When rhombohedral SrIn [R3̄m] (started as R-3m) is calculated with r2SCAN, the bulk elastic modulus is 24 GPa.

We ran PET-OMAD-S (machine-learned potential) on TaVS5 [P-1] and found that its volume per atom is 18 Å3/atom.

When tetragonal Au₅Cu₃ [I4mm] is calculated with HSE06, the calculated band-gap energy is 0.0 eV.

We ran PBEsol on C15 UAl₂ (+1.6% uniaxial strain along [001]) and found that its volume per atom is 19 Å3/atom.

We ran vdW-DF3-opt1 on rhombohedral KPdF₆ [R3̄m] (-2.4% uniaxial strain along [1-100]) and found that its N(E) within ~0.2 eV of EF is 1.084 states/eV per atom.

When AgCuCl6 [P312] is calculated with r2SCAN, the heat of formation is -0.3 eV atom⁻¹.

We ran optB86b-vdW on orthorhombic CO₂ [Cmce] (at 1 GPa) (remark: without LO-TO splitting) and found that its top zone-centre optical mode is 2353 cm^-1. As measured, CO2 (alpha-CO2 (cubic), Pa-3) has a highest zone-centre phonon of 2344 cm⁻¹ (film, 65 K, infrared transmission spectroscopy).

We ran PBEsol on tetragonal Ba₂LuO₃F [P4/nmm] and found that its calculated direct band gap is 3.014 eV.

We ran LDA on GaSbAl4N2P4 [Cm] and found that its electron band mass is 0.33 m₀.

When tetragonal YZn₂Ga₂ [I4/mmm] is calculated with LDA (VWN), the N(E) within ~0.2 eV of EF is 0.245 states/eV per atom.

When Ga5N3As2 [R3m] is calculated with r2SCAN, the heat of formation is -0.2 eV atom⁻¹.

We ran TASK on tetragonal Ni₅AlSe₂ [I4/mmm] and found that its reflectance (589 nm) is 57.47 %, its index of refraction n for 589 nm light is 2.609, its extinction coefficient at 589 nm is 3.393, its index of refraction n for 193 nm light is 1.891 and its extinction coefficient at 193 nm is 1.385.